anorpiment (As2S3) [P-1], under 1 GPa pressure | rev-vdW-DF2 | volume: 23.0 Å3/atom [measured: As2S3 (P-1) at ambient pressure: volume 24.42 Å³/atom (diffraction)]
Ni3HfSi4 [Pm] | DFT (PBEsol) | volume: 13.5 Å3/atom
Pb2Pd2LaCa [P-3m1] | DFT (r2SCAN) | volume: 24.3 Å3/atom
In5Ga3As8 [C2/m] | r2SCAN+SOC | volume: 21.4 Å3/atom
Sn2TiS6 [P-31m] | r2SCAN+rVV10 | volume: 22.1 Å3/atom
Pb3ZnS2Se2 [P3m1] | LAK | volume: 33.3 Å3/atom
Pb2AgCu3Te6 [P1] | DFT (r2SCAN) | volume: 30.9 Å3/atom
XeF4 [I4/m], under 2 GPa pressure | HSE06+D3 | volume: 15.0 Å3/atom
MnP-type WP | DFT (r2SCAN) | volume: 14.6 Å3/atom [measured: volume 14.39 Å³/atom (diffraction)]
MnTe [I4/m] | DFT (r2SCAN) | volume: 27.0 Å3/atom [measured: MnTe (P63/mmc): volume 25.20 Å³/atom (diffraction)]
TlSe-type In0.5Ga0.5Se [I4/mcm] | hybrid DFT (HSE06) | volume: 26.3 Å3/atom
Al2CuCo [I4/mmm], under uniaxial strain of +2% in the [110] direction | DFT (PBEsol) | volume: 12.1 Å3/atom
Ta2Te3 [C2/m], -0.5% uniaxial strain along [010] | r2SCAN+D3(BJ) | volume: 26.2 Å3/atom [measured: unstrained Ta2Te3 (C2/m): volume 25.83 Å³/atom (diffraction)]
B7P3As2Sb2 [R3m] | GFN1-xTB (tight binding) | volume: 13.6 Å3/atom
RuTi3 [Pm-3n] | DFT (PBEsol) | volume: 15.1 Å3/atom
CoVGe2 [P4/nmm] | SevenNet-0 (machine-learned potential) (remark: doubtful: it relaxed to a cell whose proportions differ from the given one's by over 8%) | volume: 13.8 Å3/atom
VBiCl6 [R-3], under uniaxial strain of -1% in the [0001] direction | DFT (r2SCAN) | volume: 25.0 Å3/atom
ordered C2Se0.5S2.5 [Pc], under 2 GPa pressure | r2SCAN+D3(BJ)-ATM+SOC | volume: 17.6 Å3/atom
Pb2SiGe2 [Cm], -2% uniaxial strain along [100] | DFT (PBEsol) | volume: 28.1 Å3/atom
CrAu2Ni [I-4m2], -1.2% uniaxial strain along [110] | DFT (PBEsol) | volume: 14.4 Å3/atom
Ti3TaAl2N2 [P-3m1] | PET-MAD-S 1.6 (machine-learned potential) | volume: 13.3 Å3/atom
BiTe [P63/mmc] | DFT (LDA) | volume: 38.9 Å3/atom [measured: BiTe (P-3m1): volume 33.89 Å³/atom (diffraction)]
In2CuAgS4 [I-42m] | PBEsol+D3(BJ) | volume: 21.8 Å3/atom
Si3C2Ge [Cm] | DFT (PBEsol) | volume: 13.1 Å3/atom
MoTa2S4Se2 [P-6m2], (0001)-plane biaxial strain: +1.5% | r2SCAN+rVV10 | volume: 21.0 Å3/atom
B6As [R-3m] | DFT (PBEsol) | volume: 9.2 Å3/atom
In2O3 [Cmc21], (001)-plane biaxial strain: +1.5% | r2SCAN+rVV10 | volume: 19.0 Å3/atom [measured: unstrained In2O3 (R-3c): volume 12.61 Å³/atom (diffraction)]
Pt3Li [Pm-3m] | OFR2 | volume: 14.1 Å3/atom
Al3Ru6Y2B [P-6m2] | MACE-MPA-0 (machine-learned potential) | volume: 16.1 Å3/atom
GaMo3C2 [P63/mmc] | GAM | volume: 12.2 Å3/atom
CoAuCu4 [Pmmm] | PET-OMat-S (machine-learned potential) | volume: 12.8 Å3/atom
C4H5N3Te [P-1] | HSE06+D3(BJ) | volume: 11.5 Å3/atom